{"compound": "Al4TiO8", "space_group": "C2/m", "method": "hybrid DFT (HSE06)", "computed least direct gap [eV]": 4.19}
{"compound": "LaUN2", "space_group": "R-3m", "method": "DFT (r2SCAN)", "net moment [μB per atom]": 0.0}
{"compound": "Y2O2(O2)", "space_group": "C2/m", "method": "an optimally tuned hybrid (PBE-based)", "tuned share of exact exchange at short range [%]": 34.1, "spread of the Wannier function that it's tuned on [Å²]": 1.91}
{"compound": "monoclinic Rb₃BAs₂", "space_group": "No. 15", "method": "an optimally tuned hybrid with spin-orbit coupling", "computed band gap [eV]": 2.6}
{"compound": "orthorhombic ZnHg₂TeS₂", "space_group": "No. 36", "method": "r²SCAN+rVV10", "shear modulus [GPa]": 18, "Young's modulus [GPa]": 49}
{"compound": "monoclinic BeLiH₃", "space_group": "No. 5", "method": "hybrid DFT (HSE06)", "computed band gap [eV]": 5.7}
{"compound": "orthorhombic TiZrC", "space_group": "No. 74", "system": "double counting: fixed, bands: r2scan, kelvin: 600", "method": "r²SCAN+DMFT at 600 K with a fixed double counting", "magnetic ions' share of the states at the poorer edge of the gap by DMFT, taken as 0 if there is no gap or a wide band sets it [%]": 0.00}
{"compound": "GaAl3Sb4", "space_group": "P-43m", "method": "r²SCAN+rVV10", "net moment [μB per atom]": 0.0}
{"compound": "tetragonal Al₂SiS", "space_group": "No. 122", "method": "r²SCAN+rVV10", "net moment [μB per atom]": 0.0}
{"compound": "monoclinic MnNbOF₅·4H₂O", "space_group": "No. 4", "method": "r²SCAN+rVV10", "energy of formation [eV per atom]": -1.9}
{"compound": "monoclinic Li₂B₂Se₅", "space_group": "No. 15", "method": "r²SCAN+rVV10", "energy of formation [eV per atom]": -0.6}
{"compound": "anti-Ruddlesden-Popper Ba₄Sb₂O", "method": "DFT (r2SCAN)", "net moment [μB per atom]": 0.0}
{"compound": "orthorhombic MgB₂O₄", "space_group": "No. 60", "method": "diffusion Monte Carlo on cohesion (with LDA's fixed nodes)", "cohesive energy by diffusion Monte Carlo [eV per atom]": 6.25}
{"compound": "orthorhombic InCu₃O₆", "space_group": "No. 65", "method": "r²SCAN+DMFT at 600 K, paramagnetic", "largest instantaneous local moment along one axis by DMFT [μB]": 1.00, "paramagnet's largest lasting local moment along one axis by DMFT [μB]": 0.40, "gap of the paramagnet by DMFT [eV]": 0.0}
{"compound": "P4Se5", "space_group": "Pna21", "method": "r²SCAN+D4", "volume [Å³ per atom]": 27, "lab value": "volume = 26.48 Å³/atom (diffraction)"}
{"compound": "ilmenite-type MnNiO₃", "space_group": "No. 148", "system": "(0001) slab", "method": "r²SCAN+U", "surface energy [J/m²]": 1.1}